Simulation summary

tetragonal digallium pentatelluride (I4/m) was studied in DFT (LDA), where its volume equals 29.0 Å³ per atom.

Within DFT-HSE06, orthorhombic Al5 Ta1 (Amm2) is found to have a volume of 16.3 Å³ per atom.

Pt2AuMg3 (P4/mmm) (at 3 GPa) was studied in DFT (LDA), where its volume equals 15.2 Å³ per atom.

orthorhombic F1 H3 K2 Mg1 (Immm) (at 1.5 GPa) was studied in PET-MAD-S 1.6+D3(BJ) (machine-learned potential), where its volume equals 14.4 Å³ per atom.

Within BEEF-vdW, trigonal Ge2 Sn1 (P-3m1) (+0.5% biaxial strain in the (0001) plane) is found to have a volume of 28.9 Å³ per atom.

Within PET-MAD-S 1.6 (machine-learned potential), tetragonal Cl3 Fr1 Tl2 (I4/mmm) is found to have a volume of 37.5 Å³ per atom.

Within DFT-PBEsol, trigonal As2 Eu1 Mg2 (P-3m1) is found to have a volume of 23.4 Å³ per atom.

CdCN2 (R-3m) was studied in r2SCAN+D3(BJ)-ATM, where its volume equals 13.1 Å³ per atom. Experiment gives CdCN2 (R-3m) a volume of 13.10 Å³/atom (diffraction).

SnHg4Se5 (I-4) was studied in DFT-PBEsol, where its volume equals 30.3 Å³ per atom.

triclinic Cl1 I1 N1 (P-1) was studied in r2SCAN+D3(BJ), where its volume equals 31.6 Å³ per atom.

Within DFT-PBEsol, trigonal ordered Ga1.5Al1.5N2As (P3m1) is found to have a volume of 14.3 Å³ per atom.

cubic ordered Sn0.5Ge0.5 (F-43m) (-0.75% biaxial strain in the (110) plane) was studied in mBEEF, where its volume equals 28.5 Å³ per atom.